Compound & Symmetry & Case & Method & Remark & Mean atomic volume [A^3/atom] & measured \\
\hline
ordered CdSe$_{0.75}$Te$_{0.25}$ & Cm & biaxial ε$_∥$ = +1.2%, (100) plane & Stillinger-Weber (force field) & - & 29.7 & - \\
ordered W$_{0.5}$Mo$_{0.5}$VSe$_4$ & Cm & biaxial ε$_∥$ = -0.8%, (100) plane & r2SCAN+D3(BJ) & - & 19.8 & - \\
TiIrRhIn & I$\bar{4}$m2 & - & HSE06 & - & 15.4 & - \\
Co2Au3In2Bi & Pmm2 & at 8 GPa & PET-OMat-S (machine-learned potential) & - & 18.0 & - \\
Mg2GaBiO6 & R3 & - & r2SCAN & - & 10.9 & - \\
YRu$_4$Si$_6$ & I$\bar{4}$2m & uniaxial [110] strain of -1.5% & r2SCAN & - & 16.0 & - \\
Ir4Cd3Si & I4/mmm & - & r2SCAN+SOC & - & 15.6 & - \\
MgZn$_5$Se$_2$Te$_4$ & P3m1 & - & HSE06 & - & 27.7 & - \\
SrCuZnGe$_2$ & I$\bar{4}$m2 & - & r2SCAN+SOC & - & 19.2 & - \\
MnSbS$_2$Br & C2/m & biaxial ε$_∥$ = -1%, (001) plane & LDA & - & 21.2 & unstrained MnSbS2Br (C2/m): volume 23.38 Å³/atom (diffraction) \\
MnCo$_2$Sn & Fm$\bar{3}$m & uniaxial [110] strain of +3% & LDA & - & 12.6 & unstrained MnCo2Sn (Fm-3m): volume 13.57 Å³/atom (diffraction) \\
ordered ZrSe$_{2.5}$S$_{0.5}$ & Pm & - & GFN1-xTB (tight binding) & - & 21.4 & - \\
beta-MoGe$_2$ & I4/mmm & uniaxial [100] strain of +3% & r2SCAN & - & 15.3 & unstrained MoGe2 (Pnma): volume 15.65 Å³/atom (diffraction) \\
GaH$_3$ & R$\bar{3}$c & at p = 10 GPa & PBEsol & - & 7.0 & - \\
TiCr2AlC2 & P63/mmc & -1% uniaxial strain along [0001] & MACE-MPA-0 (machine-learned potential) & - & 10.7 & - \\
MgMnCoPt & P$\bar{4}$3m & - & MACE-MPA-0 (machine-learned potential) & - & 14.0 & - \\
Ta$_2$TiSi$_2$C$_5$ & P3m1 & at p = 5 GPa & OFR2 & - & 12.1 & - \\
Y$_6$WO$_{12}$ & R$\bar{3}$ & uniaxial [0001] strain of -1% & PBEsol & - & 13.2 & unstrained Y6WO12 (R-3): volume 13.48 Å³/atom (diffraction) \\
Cd4Zn2S3Te3 & Cm & +0.5% biaxial strain in the (001) plane & PET-OMat-S (machine-learned potential) & - & 28.9 & - \\
C6H2B2Cl2Se4 & P-1 & -2% biaxial strain in the (001) plane & PET-OMAD-S+D3(BJ) (machine-learned potential) & - & 17.1 & - \\
V$_8$CrMn & C2/m & - & HSE06 & - & 12.5 & - \\
Xe & P6$_3$/mmc & - & rVV10 & doubtful: two programs disagree under rVV10 & 54.5 & - \\
Zr$_5$MnSb$_3$ & P6$_3$/mcm & AFM, alternating (0001) planes & r2SCAN & - & 21.2 & - \\
Mo2Re2S5Te3 & P3m1 & - & rVV10 & - & 21.2 & - \\
Sr$_3$PbCu$_2$O$_6$ & P$\bar{1}$ & P$\bar{1}$ ordered phase, 44% dissimilar pairs & SevenNet-l3i5 (machine-learned potential) & - & 15.0 & - \\
Sr$_4$CuAuBi$_2$ & P4/mmm & - & HSE06 & - & 31.8 & - \\
C6H8In2O4 & P-1 & - & r2SCAN+D3(BJ) & - & 10.6 & - \\
Pt7Pd & Fm-3m & +2.25% biaxial strain in the (001) plane & PBEsol & - & 15.1 & - \\
NaCl-type UBi & - & - & HSE06 & - & 34.7 & volume 32.22 Å³/atom (diffraction) \\
Bi$_2$LaGaO$_6$ & R3 & - & MACE-MPA-0+D3(BJ) (machine-learned potential) & - & 14.8 & - \\
VO & P$\bar{6}$2m & - & LDA & doubtful & 9.2 & VO (Fm-3m): volume 8.57 Å³/atom (diffraction) \\
Cu$_3$SbTe$_4$ & Fmm2 & ordered I$\bar{4}$2m structure & PBEsol & - & 27.2 & - \\